Ti2CoAl (space group F-43m) was studied in DFT-LDA, where its net spin moment equals 0.5 μB/atom.
In the lab, unstrained MnCo2Ge (Fm-3m) shows a saturation moment per atom of 1.278 μB (saturation magnetisation). Within HSE, full-Heusler MnCo2Ge ((001) plane strained biaxially by -4.5%) is found to have a net spin moment of 1.3 μB/atom.
Within HISS, MnCuAl2 (space group P4/mmm, No. 123) is found to have a net spin moment of 0.9 μB/atom.
Within MS-B86bl, CaCr2As2 (space group P-3m1, No. 164) (remark: not the ground state) is found to have a net spin moment of 1.6 μB/atom.
FeAuF6 (space group R-3) (+1.6% biaxial strain in the (10-10) plane) was studied in BLYP, where its net spin moment equals 0.4 μB/atom.
TiCrSe2 (space group P-31m, No. 162) was studied in BLYP (remark: doubtful), where its net spin moment equals 0.5 μB/atom.
Within r²SCAN, Er2BiN2 (space group I4/mmm, No. 139) (using the Er2BiO2 cell parameters) is found to have a net spin moment of 1.4 μB/atom.
Within PBEsol+SOC, Ti2Ag4Ni2B (space group I4/mmm, No. 139) is found to have a net spin moment of 0.4 μB/atom.
Pb2MnO3 (space group Immm, No. 71) was studied in GGA-PBEsol (remark: not the ground state), where its net spin moment equals 0.6 μB/atom.
Heusler VNi2Sn (space group Fm-3m) was studied in rMS-RPBEl, where its net spin moment equals 0.5 μB/atom.
Within HSE12s, CsVTe2 (space group C2/c, No. 15) is found to have a net spin moment of 0.5 μB/atom.
Within r²SCAN, LiCoBr4 (space group I-4, No. 82) is found to have a net spin moment of 0.0 μB/atom.